Simulation summary

Q: What does BLYP give for Pb5Ge4Si7 in Pm (+5.4% shear strain between [010] and [001])?
A: The DOS near EF (about ±0.4 eV) is 0.223 states/eV per atom.

Task: estimate the DFT (r2SCAN) result for MnCdS2 in R3m (remark: not the ground state).
Answer: atomic volume 23.8 Å3/atom

Q: What does DFT (PBEsol) give for PtMn5 in C2/m (remark: doubtful)?
A: The atomic volume is 11.7 Å3/atom.

Q: What does OFR2 give for orthorhombic SnTi3 (-4.5% biaxial strain in (001), no Poisson relaxation)?
A: The DOS near EF (about ±0.2 eV) is 0.851 states/eV per atom, the strain energy Es is 77.92 meV atom⁻¹ and the average in-plane stress (tensile positive) is -17.12 GPa.

Task: estimate the PET-OMat-S (machine-learned potential) result for Au5Mo3 in Cmmm.
Answer: arithmetic mean of the Voigt and Reuss shear moduli 40.35 GPa, VRH-averaged elastic modulus E 111.8 GPa, polycrystalline Poisson's ratio ν (Hill average) 0.386, polycrystalline P-wave velocity 3.749 km s⁻¹, polycrystalline shear wave velocity 1.618 km s⁻¹ and Debye temperature derived from elastic moduli 211.1 K

Task: estimate the DFT (r2SCAN) result for Ti5Al in Cmmm (+1.6% biaxial strain in the (001) plane, other dimensions held) (remark: doubtful: the average over energy may be far from the value at the Fermi level itself, and can even change the other way).
Answer: DOS near EF (about ±0.2 eV) 1.211 states/eV per atom

Task: estimate the DFT (PBEsol) result for Nb2CrN3 in I4/mmm.
Answer: net magnetization 0.42 μB per atom

Task: estimate the DFT-LDA result for Ag2ClI in P3m1 (remark: without LO-TO splitting).
Answer: highest optical phonon frequency at Γ 208 cm-1

Q: What does LAK give for CoPbF4 in C2/m (remark: doubtful)?
A: The CBM effective mass is 2.31 m_0.

Q: What does DFT (r2SCAN) give for AlIr6Sc5 in Immm?
A: The DOS near EF (about ±0.4 eV) is 0.216 states/eV per atom, the arithmetic mean of the Voigt and Reuss shear moduli is 93.20 GPa, the VRH-averaged elastic modulus E is 240.3 GPa, the polycrystalline Poisson's ratio ν (Hill average) is 0.289, the polycrystalline P-wave velocity is 5.088 km s⁻¹ and the polycrystalline shear wave velocity is 2.770 km s⁻¹.

Q: What does hybrid DFT (HSE06) give for SrTe3 in P-421m (P = 2 GPa)?
A: The computed lowest direct band-gap energy E_dir is 1.490 eV.

Task: estimate the hybrid DFT (HSE06) result for CuV7 in Im-3m.
Answer: lowest zone-centre optic mode frequency (negative when imaginary) 102.5 cm-1

Task: estimate the PBEsol+SOC result for Ni3Rh in Pmmn.
Answer: net magnetization 0.73 μB per atom

Q: What does hybrid DFT (HSE06) give for GaAu2RuSc4 in R-3m?
A: The DOS near EF (about ±0.2 eV) is 0.473 states/eV per atom, the arithmetic mean of the Voigt and Reuss shear moduli is 39.58 GPa, the VRH-averaged elastic modulus E is 106.4 GPa, the second-order elastic constant C11 is 177.2 GPa, the second-order elastic constant C12 is 91.02 GPa and the second-order elastic constant C13 is 71.71 GPa.

Q: What does MS2 give for CSi5 in C222 (+4.5% biaxial strain in the (010) plane)?
A: The computed Eg is 0.19 eV.

Task: estimate the DFT (r2SCAN) result for GaIn6As6Sb in R3m ((0001)-plane biaxial strain: +3.6%).
Answer: strain energy Es 25.00 meV atom⁻¹ and average in-plane stress (tensile positive) 3.688 GPa

Q: What does DFT (r2SCAN) give for Ti2SiMoC4 in P3m1 ((0001)-plane biaxial strain: -2%)?
A: The lattice parameter a is 3.166 Å, the unit-cell parameter c is 22.18 Å, the mass per unit volume is 4.618 g/cc, the avg. NN distance rNN is 1.956 Å, the minimum distance from Mo to its nearest neighbors is 1.956 Å and the first-shell Mo bond distance (max.) is 2.084 Å.

Task: estimate the DFT (r2SCAN) result for Zr4HfN5 in I4/mmm (+2.4% biaxial strain in (001), no Poisson relaxation).
Answer: DOS near EF (about ±0.2 eV) 0.342 states/eV per atom, strain energy Es 25.89 meV atom⁻¹ and average in-plane stress (tensile positive) 13.81 GPa

Task: estimate the TPSS result for Sr2ScNbO6 in P4/mbm (remark: doubtful: it includes the strain energy of another functional's geometry).
Answer: energy relative to the I4/m ordering 57.66 meV atom⁻¹

Task: estimate the rVV10 result for PtSe in R-3m.
Answer: ΔEf -0.25 eV per atom

Q: What does rigid-ion Morse (force field) give for Ca2GeO4 in Ama2?
A: The atomic volume is 13.6 Å3/atom.
As measured, Ca2GeO4 (Pnma) has a volume of 14.46 Å³/atom (295 K, diffraction).

Q: What does rev-vdW-DF2 give for PbCa2Cl6 in P-31m ((0001)-plane biaxial strain: -0.75%)?
A: The atomic volume is 28.7 Å3/atom.

Task: estimate the LAK result for AgAlS2 in R3m.
Answer: atomic volume 19.1 Å3/atom
Measurements on AgAlS2 (P3m1) find a volume of 18.14 Å³/atom (diffraction).

Q: What does vdW-DF-C09 give for Co2Nb2GeSi in Pmc21?
A: The DOS near EF (about ±0.4 eV) is 0.585 states/eV per atom.

Q: What does hybrid DFT (HSE06) give for Cd3MgO4 in Pmmm ((001)-plane biaxial strain: -1.5%)?
A: The computed lowest direct band-gap energy E_dir is 1.462 eV, the strain energy Es is 4.484 meV atom⁻¹ and the average in-plane stress (tensile positive) is -3.713 GPa.

Task: estimate the optB88-vdW result for AlW2C in P63/mmc.
Answer: ΔEf -0.02 eV per atom

Task: estimate the DFT (r2SCAN) result for In4Pt3IrSr2 in P-4m2.
Answer: compression modulus 92 GPa

Q: What does PET-OMat-S (machine-learned potential) give for Cu5Ni3 in P4mm?
A: The compression modulus is 165 GPa.

Q: What does DFT (r2SCAN) give for PbHf2KS6 in C2/c?
A: The atomic volume is 25.4 Å3/atom.

Q: What does PET-MAD-S 1.6 (machine-learned potential) give for tungsten diarsenide (WAs2) in Cmc21?
A: The ΔEf is -0.03 eV per atom.

Q: What does DFT-LDA give for Ni9Ru2Cr in P4/mmm?
A: The net magnetization is 0.19 μB per atom.

Task: estimate the DFT-LDA result for GeH3Cl in Cmc21 (+1% biaxial strain in the (001) plane).
Answer: atomic volume 13.7 Å3/atom